Calculated properties

At the MS1 level, the Cu1 Mo1 (110) surface (P4/mmm, #123) (thickness t = 5.4 Å) shows a calculated band gap Eg of 0.00 eV.
At the GGA-PBEsol level, monoclinic gallium(III) selenide shows a calculated band gap Eg of 1.04 eV. Experiment gives it a band gap of 1.98 eV (β, 300 K, indirect, optical absorption).
According to WC, Mn1 Pd1 Te4 (P2/m, #10) has a calculated band gap Eg of 0.00 eV.
At the HISS level, the (010) surface of RuNi5 (Pmmn) (7.5 Å film) shows a calculated band gap Eg of 0.00 eV.
According to HSE06, the Al1 Ti2 W1 (110) surface (Fm-3m, #225) (thickness t = 11.1 Å) has a calculated band gap Eg of 0.00 eV.
At the HSE06 level, the As1 Fe2 Ni1 (100) surface (I4/mmm, #139) (thickness t = 7.0 Å) shows a calculated band gap Eg of 0.00 eV.
According to r²SCAN, the La2 Sr1 (10-11) surface (P-3m1, #164) (thickness t = 18.6 Å) has a calculated band gap Eg of 0.00 eV.
At the LDA level, ZrSn3TeS7 (Pm) shows a calculated band gap Eg of 0.00 eV.
According to LDA, the Heusler NbNi2Ga (110) surface (Fm-3m, #225) (thickness t = 6.3 Å) has a calculated band gap Eg of 0.00 eV. As measured, bulk NbNi2Ga (Fm-3m) has a band gap of 0 eV (a metal, no gap).
At the HSE06 level, the Ag4 Cu1 In3 (11-20) surface (P3m1, #156) (thickness t = 7.7 Å) shows a calculated band gap Eg of 0.00 eV.
At the HSE06 level, Ta7 V6 (R-3m, #166) shows a calculated band gap Eg of 0.00 eV.
At the optB86b-vdW level, a (101) slab of Al3 Fe2 Mn1 (roughly 8 Å in thickness, corresponding to a {310} face of the cubic parent) shows a calculated band gap Eg of 0.00 eV.
According to HSE06, the (110) surface of MgZrPtAg (F-43m) (7.0 Å film) has a calculated band gap Eg of 0.00 eV.
At the HSE06 level, Ca2 Mn1 O6 Ta1 (P21/m, #11) shows a calculated band gap Eg of 1.70 eV.
According to N12, Ba1 S4 Sr3 Te4 Zr2 (Amm2, #38) has a calculated band gap Eg of 0.00 eV.
According to HSE06, the P1 Sb1 Sn1 Zn1 (010) surface (Cc, #9) (thickness t = 8.4 Å) has a calculated band gap Eg of 1.00 eV.
According to HSE06, the Au1 In1 Y1 (10-10) surface (P-62m, #189) (thickness t = 6.6 Å) has a calculated band gap Eg of 0.00 eV.
At the MS-B86bl level, As1 Hf1 Os1 (P-62m, #189) shows a calculated band gap Eg of 0.00 eV. When it is measured, the band gap is 0 eV (C22 (Fe2P type), a metal, no gap).
At the GGA-PBEsol level, the (110) surface of Mn2VS4 (C2/m) (9.2 Å film) (remark: doubtful) shows a calculated band gap Eg of 0.00 eV.
According to HSE06, a (10-11) slab of Ba2 Sr7 (roughly 10 Å in thickness, corresponding to a {811} face of the cubic parent) has a calculated band gap Eg of 0.00 eV.
According to r²SCAN, the C4 Si1 Ti2 W1 (11-20) surface (P3m1, #156) (thickness t = 4.8 Å) has a calculated band gap Eg of 0.40 eV.
According to HSE06, the Ge1 Si1 (100) surface (Pmma, #51) (H-terminated 7.8 Å slab) has a calculated band gap Eg of 1.69 eV. In experiments on Si0.5Ge0.5 (alloy, amorphous), the optical gap is 1.45 eV (film, hydrogenated a-Si,Ge:H, about 50 at.% Ge, glow discharge, Tauc plot).
According to MVS, Ga-III (I4/mmm) has a calculated band gap Eg of 0.00 eV. Measurements on Ga (Cmce) find a band gap of 0 eV (a metal, no gap).
At the HISS level, a 2D sheet of niobium ditelluride (P63/mmc, #194) (N = 3 layers) shows a calculated band gap Eg of 0.00 eV. Experiment gives bulk NbTe2 (C2/m) a band gap of 0 eV (a metal, no gap).
At the B3PW91 level, H4 Lu3 O4 Sc1 Se4 (Cm, #8) shows a calculated band gap Eg of 3.27 eV.
According to r²SCAN, the Cr1 Lu1 O4 (110) surface (I41/amd, #141) (thickness t = 9.9 Å) has a calculated band gap Eg of 0.00 eV.
At the HSE06 level, a (0001) slab of O1 Sc6 Sn2 (~10 Å thick, indexed on the ordered crystal's axes, outermost Sc replaced by Y) shows a calculated band gap Eg of 0.00 eV.
At the PBEsol+DMFT level, Ga1 Mn1 Ni1 Ru1 (F-43m, #216) shows a calculated band gap Eg of 0.00 eV.
At the TASK level, N3 Sc2 Y1 (Cmcm, #63) shows a calculated band gap Eg of 1.43 eV.
At the PBEsol+D3 level, the In1 K1 Te2 (100) surface (I4/mcm, #140) (thickness t = 4.3 Å) shows a calculated band gap Eg of 2.05 eV.
According to HSE06, the Co3 Fe1 Ga2 (101) surface (P4/mmm, #123) (thickness t = 8.1 Å) has a calculated band gap Eg of 0.00 eV.
At the r²SCAN level, Ir6 Mn1 Ti5 (P2/m, #10) (remark: not the ground state) shows a calculated band gap Eg of 0.00 eV.